| Compound | Symmetry | System | Functional | Remark | Enthalpy of formation [eV/atom] | observed |
|---|---|---|---|---|---|---|
| CsCuFeF6 | C2/c | - | PBE+U | - | -2.53 | - |
| gamma-CuTi | P4/nmm, no. 129 | - | LDA | - | -0.16 | formation enthalpy = -22.25 kJ/mol (calorimetry) |
| Co4Hf3Ni2Si6 | Fmmm, no. 69 | - | r2SCAN | doubtful: it includes the strain energy of another functional's geometry | -0.73 | - |
| pyrochlore lutetium dititanate | - | - | r2SCAN | doubtful | -3.61 | - |
| CoIr2Si6 | I4/mmm, no. 139 | - | PET-OMat-S (machine-learned potential) | - | -0.47 | - |
| Li2CuBr3 | P-3m1 | - | PET-MAD-S 1.6 (machine-learned potential) | - | -1.32 | - |
| barium aluminum tantalate (Ba2AlTaO6) | P4/mmm, no. 123 | - | LDA | - | -3.38 | - |
| Ga2InSb3 | P3m1, no. 156 | - | PET-MAD-S 1.6+D3(BJ) (machine-learned potential) | - | -0.18 | - |
| Ge2O8SiSn | Pmmm, no. 47 | - | r2SCAN | - | -1.96 | - |
| Ce2FeRuSi2 | P-4m2, no. 115 | - | LDA | doubtful: it includes the strain energy of another functional's geometry | -0.64 | - |
| InBP2 | P-6m2 | - | PET-MAD-S 1.6 (machine-learned potential) | doubtful: it includes the strain energy of another functional's geometry | 0.91 | - |
| PbSi7 | Cm, no. 8 | - | PBEsol | - | 0.18 | - |
| Co3Zn2 | R-3m | spins ferromagnetic | PBE | - | 0.04 | - |
| Fe3MnN | P4/mmm, no. 123 | - | SevenNet-l3i5 (machine-learned potential) | - | -0.09 | - |
| I2LaTe2 | - | sheet | SevenNet-l3i5+D3(BJ) (machine-learned potential) | - | -1.10 | - |
| dipalladium silicide (Pd2Si) | I4/mmm, no. 139 | - | r2SCAN | - | -0.63 | Pd2Si (P-62m): formation enthalpy = -240 kJ/mol (298 K) |
| Ag3Br2Cl | P-6m2, no. 187 | - | PET-OMat-S (machine-learned potential) | - | -0.45 | - |
| VReS2Te2 | P-6m2 | - | r²SCAN+D3(BJ) | doubtful: it includes the strain energy of another functional's geometry | -0.34 | - |
| CN3Ti4 | Cmmm, no. 65 | - | LDA | - | -1.88 | - |
| AlGaInSb3 | P3m1, no. 156 | - | PBE | - | -0.13 | - |
| AlAsBN | P-6m2, no. 187 | - | PBE+D3(BJ) | - | -0.14 | - |
| AuIn3Ni2 | Cmmm, no. 65 | - | PET-OMat-S (machine-learned potential) | - | -0.18 | - |
| Mo4Te3 | R-3m | - | LDA | doubtful: it includes the strain energy of another functional's geometry | 0.34 | - |
| Co2NiRu3 | P-3m1, no. 164 | - | PBE | - | 0.29 | - |
| HfZr2N3 | Immm | - | PBE | doubtful: it includes the strain energy of another functional's geometry | -1.77 | - |
| BrP2S4Sc | P4/mmm, no. 123 | - | PBEsol | - | -0.56 | - |
| Zr5C2N3 | R-3m | - | LAK | doubtful: it includes the strain energy of another functional's geometry | -1.50 | - |
| Co2Mo3Nb2Si | Ibam, no. 72 | - | PBE | - | -0.14 | - |
| Co3Mn3N2Ni2 | P-4m2, no. 115 | - | PET-OMat-S (machine-learned potential) | - | -0.11 | - |
| Ca2PbSn5 | Pmmm, no. 47 | - | PET-MAD-S 1.6 (machine-learned potential) | - | -0.36 | - |
| O6Sr2VZr | P4/mmm, no. 123 | - | PBEsol | - | -3.07 | - |
| B4O12Sc3Y | R32, no. 155 | - | PBEsol | - | -3.12 | - |